First-principles data

According to HSE, Al2AsIn2P3 in P-4m2, No. 115 (remark: without LO-TO splitting) has a highest zone-center phonon frequency of 425 cm⁻¹.

At the r²SCAN level, Ga2AlBP4 in R3m (-2.25% biaxial strain in the (11-20) plane, other dimensions held) (remark: without LO-TO splitting) shows a highest zone-center phonon frequency of 758 cm⁻¹.

According to PBEsol+D3(BJ), SSe2Sr3 in Immm, No. 71 (remark: without LO-TO splitting) has a highest zone-center phonon frequency of 216 cm⁻¹.

According to WC, hexagonal zinc telluride in P63mc, No. 186 (+3% biaxial strain parallel to (11-20)) (remark: without LO-TO splitting) has a highest zone-center phonon frequency of 175 cm⁻¹. In experiments on unstrained ZnTe (zinc blende, F-43m), the highest zone-centre phonon is 177 cm⁻¹ (single crystal, 300 K, off-resonance Raman).

According to GGA-PBEsol, CuMoRh2 in I4/mmm, No. 139 (remark: without LO-TO splitting) has a highest zone-center phonon frequency of 223 cm⁻¹.

According to PET-OMat-S (machine-learned potential), AgCoP in P4/nmm, No. 129 (remark: without LO-TO splitting) has a highest zone-center phonon frequency of 340 cm⁻¹.

At the r²SCAN+D3(BJ) level, Se3TaTeW in P3m1, No. 156 (shear strain of +4.5% between the [0001] and [1-100] directions) (remark: without LO-TO splitting) shows a highest zone-center phonon frequency of 294 cm⁻¹.

According to HSE, B2Nb4OSn in P-6m2, No. 187 (remark: without LO-TO splitting) has a highest zone-center phonon frequency of 715 cm⁻¹.

According to GGA-PBEsol, HfTaN2 in P-3m1 (remark: without LO-TO splitting) has a highest zone-center phonon frequency of 513 cm⁻¹.

At the GGA-PBEsol level, Ba2GaPd3 in Pmm2, No. 25 (remark: without LO-TO splitting) shows a highest zone-center phonon frequency of 211 cm⁻¹.

According to r²SCAN, K2ZnCl4 (potassium tetrachlorozincate) in I4/mmm, No. 139 (remark: without LO-TO splitting) has a highest zone-center phonon frequency of 240 cm⁻¹.

At the HSE level, ordered Si0.1Ge0.9 in I-4m2, No. 119 (uniaxial [110] strain of -0.8%) (remark: without LO-TO splitting) shows a highest zone-center phonon frequency of 405 cm⁻¹.

According to GGA-PBEsol, CNbZr in P-62m, No. 189 (remark: without LO-TO splitting) has a highest zone-center phonon frequency of 436 cm⁻¹.

At the PET-OMat-S (machine-learned potential) level, SiTe8V4 in F-43m, No. 216 (remark: without LO-TO splitting) shows a highest zone-center phonon frequency of 288 cm⁻¹.

At the HSE level, AgGa2Zr in P4/mmm, No. 123 (under 4.5 GPa pressure) (remark: without LO-TO splitting) shows a highest zone-center phonon frequency of 236 cm⁻¹.

According to GGA-PBEsol, AlIn2Zr3 in P4/mmm, No. 123 (remark: without LO-TO splitting) has a highest zone-center phonon frequency of 299 cm⁻¹.